Simulation summary

- δ-hafnium nitride, +3% biaxial strain in the (001) plane, other dimensions held: SCAN electronic DOS in a window of about ±0.2 eV centered on the Fermi energy 0.307 states/eV per atom, Fermi-surface average of vF 10.69 10⁵ m/s, ΔE vs. the undeformed cell 45.20 meV atom⁻¹, ⟨σ∥⟩ (tension positive) 18.89 GPa
- HfTiCN (space group R3m): DFT-PBEsol electronic DOS in a window of about ±0.2 eV centered on the Fermi energy 0.286 states/eV per atom
- Ti2HfMoC4 (space group P2/m): DFT-PBE electronic DOS in a window of about ±0.2 eV centered on the Fermi energy 0.387 states/eV per atom
- TiTaO4 (space group I-4m2, No. 119), +2% uniaxial strain along [100], other dimensions held: revPBE electronic DOS in a window of about ±0.2 eV centered on the Fermi energy 0.638 states/eV per atom, spin polarization ratio near the Fermi energy 88.76 %, largest local magnetic moment (spin contribution) 0.702 Bohr magnetons
- RuCoSnAl (space group P4mm, No. 99), -2% biaxial strain in the (001) plane: DFT-PBE electronic DOS in a window of about ±0.2 eV centered on the Fermi energy 0.419 states/eV per atom, spin polarization ratio near the Fermi energy 20.97 %, largest local magnetic moment (spin contribution) 0.500 Bohr magnetons, ΔE vs. the undeformed cell 11.36 meV atom⁻¹, ⟨σ∥⟩ (tension positive) -5.828 GPa
- β-indium(III) selenide (space group R-3m, No. 166), +3% biaxial strain in the (0001) plane, other dimensions held: PBE+D3(BJ) (remark: doubtful) electronic DOS in a window of about ±0.2 eV centered on the Fermi energy 0.105 states/eV per atom
- CoNiCuAl (space group I-4m2, No. 119): DFT-PBEsol electronic DOS in a window of about ±0.2 eV centered on the Fermi energy 1.188 states/eV per atom, Fermi-surface average of vF 1.851 10⁵ m/s, spin polarization ratio near the Fermi energy -62.23 %, largest local magnetic moment (spin contribution) 0.681 Bohr magnetons, intraband plasma frequency ωp (isotropic average) 4.226 eV, basal-plane Drude plasma energy ħω_p 3.766 eV
- TiNiSi2 (space group P4/mmm, No. 123): DFT-r2SCAN electronic DOS in a window of about ±0.2 eV centered on the Fermi energy 0.448 states/eV per atom
- RbSr3AsSe2 (space group P4/mmm, No. 123), -2% biaxial strain in the (001) plane: revPBE electronic DOS in a window of about ±0.2 eV centered on the Fermi energy 0.209 states/eV per atom
- Co2Pd (space group P-3m1, No. 164): DFT-PBEsol electronic DOS in a window of about ±0.2 eV centered on the Fermi energy 0.851 states/eV per atom, Fermi-surface average of vF 3.796 10⁵ m/s, spin polarization ratio near the Fermi energy -60.27 %, largest local magnetic moment (spin contribution) 1.761 Bohr magnetons
- CoPtAl2 (space group Pmc21): DFT-PBEsol electronic DOS in a window of about ±0.2 eV centered on the Fermi energy 0.577 states/eV per atom
- Ru2NbN3 (space group P-3m1, No. 164): optB88-vdW (remark: doubtful) electronic DOS in a window of about ±0.2 eV centered on the Fermi energy 0.295 states/eV per atom
- SbNbSe4 (space group Cmmm, No. 65): DFT-PBEsol electronic DOS in a window of about ±0.2 eV centered on the Fermi energy 0.363 states/eV per atom
- fcc nickel: DFT-PBEsol electronic DOS in a window of about ±0.2 eV centered on the Fermi energy 1.624 states/eV per atom, Fermi-surface average of vF 2.903 10⁵ m/s, spin polarization ratio near the Fermi energy -78.79 %, largest local magnetic moment (spin contribution) 0.662 Bohr magnetons; vs experiment: ordered moment = 0.62 μB (for Ni, neutron scattering)
- AuAg3 (space group Cmmm, No. 65), +3.6% shear strain between [010] and [100]: DFT (LDA) electronic DOS in a window of about ±0.2 eV centered on the Fermi energy 0.276 states/eV per atom, ΔE vs. the undeformed cell 3.077 meV atom⁻¹, shear stress τ 1.724 GPa
- PtCoNiSi6 (space group I4mm, No. 107): DFT (LDA) electronic DOS in a window of about ±0.2 eV centered on the Fermi energy 0.182 states/eV per atom
- Ca2Pb3SnSb2 (space group P-4m2), +2.25% shear strain between [110] and [001]: DFT (LDA) electronic DOS in a window of about ±0.2 eV centered on the Fermi energy 0.554 states/eV per atom
- Mn4AuZn3 (space group P4/mmm): LAK electronic DOS in a window of about ±0.2 eV centered on the Fermi energy 0.402 states/eV per atom, spin polarization ratio near the Fermi energy -30.66 %, largest local magnetic moment (spin contribution) 4.033 Bohr magnetons
- PdAu (space group R-3m, No. 166), +2.25% biaxial strain in the (0001) plane: BLYP electronic DOS in a window of about ±0.2 eV centered on the Fermi energy 0.681 states/eV per atom, Fermi-surface average of vF 4.602 10⁵ m/s, ΔE vs. the undeformed cell 7.477 meV atom⁻¹, ⟨σ∥⟩ (tension positive) 2.750 GPa
- LiAg3 (space group I4/mmm, No. 139), +1.5% biaxial strain in the (001) plane, other dimensions held: DFT-PBEsol electronic DOS in a window of about ±0.2 eV centered on the Fermi energy 0.295 states/eV per atom, Fermi-surface average of vF 10.70 10⁵ m/s, ΔE vs. the undeformed cell 3.888 meV atom⁻¹, ⟨σ∥⟩ (tension positive) 2.472 GPa
- TiNbCN (space group R3m, No. 160): revTPSS electronic DOS in a window of about ±0.2 eV centered on the Fermi energy 0.331 states/eV per atom, Fermi-surface average of vF 6.514 10⁵ m/s
- Cr3S4, two-dimensional (2D) nanosheet, on the lattice of Cr3Se4: DFT-PBEsol electronic DOS in a window of about ±0.2 eV centered on the Fermi energy 0.499 states/eV per atom, spin polarization ratio near the Fermi energy 94.45 %, largest local magnetic moment (spin contribution) 3.168 Bohr magnetons
- Ag2CdPb (space group Fm-3m, No. 225): DFT-PBEsol electronic DOS in a window of about ±0.2 eV centered on the Fermi energy 0.321 states/eV per atom, Fermi-surface average of vF 11.84 10⁵ m/s, single-crystal elastic constant C11 71.29 GPa, single-crystal elastic constant C12 74.16 GPa, single-crystal elastic constant C44 8.82 GPa
- AlCu (space group Pm-3m, No. 221): optB86b-vdW electronic DOS in a window of about ±0.2 eV centered on the Fermi energy 0.335 states/eV per atom
- TaOTe (space group Cmmm, No. 65): DFT-PBE electronic DOS in a window of about ±0.2 eV centered on the Fermi energy 0.618 states/eV per atom
- ZrNbN2 (space group P-6m2): DFT-r2SCAN electronic DOS in a window of about ±0.2 eV centered on the Fermi energy 0.376 states/eV per atom, Fermi-surface average of vF 4.267 10⁵ m/s
- PTaC2 (space group R3m, No. 160): PBE+D3(BJ) electronic DOS in a window of about ±0.2 eV centered on the Fermi energy 0.724 states/eV per atom, Fermi-surface average of vF 2.480 10⁵ m/s
- MnNi2Ge (space group Fm-3m), on the lattice of MnNi2Sb: DFT-PBE electronic DOS in a window of about ±0.2 eV centered on the Fermi energy 0.712 states/eV per atom, Fermi-surface average of vF 4.018 10⁵ m/s, spin polarization ratio near the Fermi energy -20.97 %, largest local magnetic moment (spin contribution) 3.661 Bohr magnetons
- MgCdSn2O4 (space group Pm, No. 6), on the lattice of MgCdZn2O4: DFT (LDA) electronic DOS in a window of about ±0.2 eV centered on the Fermi energy 0.200 states/eV per atom
- Sr2FeO2I2, sheet: DFT-PBE electronic DOS in a window of about ±0.2 eV centered on the Fermi energy 0.252 states/eV per atom, spin polarization ratio near the Fermi energy -73.61 %, largest local magnetic moment (spin contribution) 3.378 Bohr magnetons
- AgAu3InBi (space group P-6m2, No. 187): DFT-PBE electronic DOS in a window of about ±0.2 eV centered on the Fermi energy 0.362 states/eV per atom
- HfCoSi (space group F-43m, No. 216): DFT-PBEsol electronic DOS in a window of about ±0.2 eV centered on the Fermi energy 1.447 states/eV per atom, Fermi-surface average of vF 1.714 10⁵ m/s, spin polarization ratio near the Fermi energy -24.25 %, arithmetic mean of the Voigt and Reuss shear moduli 49.81 GPa, E_Hill 135.8 GPa, single-crystal elastic constant C11 264.9 GPa